L10 MnGa in P4/mmm was studied in DFT-PBE, where its magnetization M equals 1.24 μB per atom.
Within DFT-PBEsol, Ru2AlO4 in Fd-3m (on the lattice of Fe2AlO4) is found to have a magnetization M of 0.14 μB per atom.
Within DFT-PBEsol, Gd2Au2GaBi in P-6m2 is found to have a magnetization M of 2.41 μB per atom.
Within DFT (LDA), Fe5Co3Pd2 in P4/mmm is found to have a magnetization M of 1.87 μB per atom.
Within DFT (LDA), L10 NiFe in P4/mmm (+2% uniaxial strain along [001]) is found to have a magnetization M of 1.43 μB per atom. When unstrained Fe0.5Ni0.5 (alloy, Fm-3m) is measured, the saturation moment per atom is 1.65 μB (magnetisation).
CoNi2Fe in P4/mmm was studied in DFT-r2SCAN, where its magnetization M equals 1.52 μB per atom.
B2 PdMn in Pm-3m was studied in LDA (VWN) (remark: not the ground state), where its magnetization M equals 2.23 μB per atom.
VNbO4 in Cmmm (on the lattice of TaNbO4) was studied in DFT-PBE, where its magnetization M equals 0.30 μB per atom.
Within DFT-PBE, GdCo2Si2 in I4/mmm (-1.2% uniaxial strain along [001]) is found to have a magnetization M of 1.43 μB per atom.
Mn2CuAl in Pmmm was studied in DFT-r2SCAN, where its magnetization M equals 1.61 μB per atom.
Within DFT-r2SCAN, CoPtNi in Imm2 is found to have a magnetization M of 1.01 μB per atom.
Within DFT-r2SCAN, Mn2GaO4 in Fd-3m is found to have a magnetization M of 1.29 μB per atom.
Mn3AlC in Pm-3m was studied in rSCAN, where its magnetization M equals 1.52 μB per atom. Experimentally, Mn3AlC (Pm-3m) has a saturation moment per atom of 0.75 μB (cubic perovskite).
Within LDA (VWN), PtFe in P4/mmm (on the lattice of MnFe) is found to have a magnetization M of 0.00 μB per atom. Experiment gives unstrained Fe0.5Pt0.5 (alloy, Fm-3m) a saturation moment per atom of 1.48 μB (4.2 K, magnetization).
LiPd2FeO4 in C2/m was studied in DFT-PBE, where its magnetization M equals 0.29 μB per atom.
Co2VAsO7 in Cm was studied in PBE+U, where its magnetization M equals 0.00 μB per atom.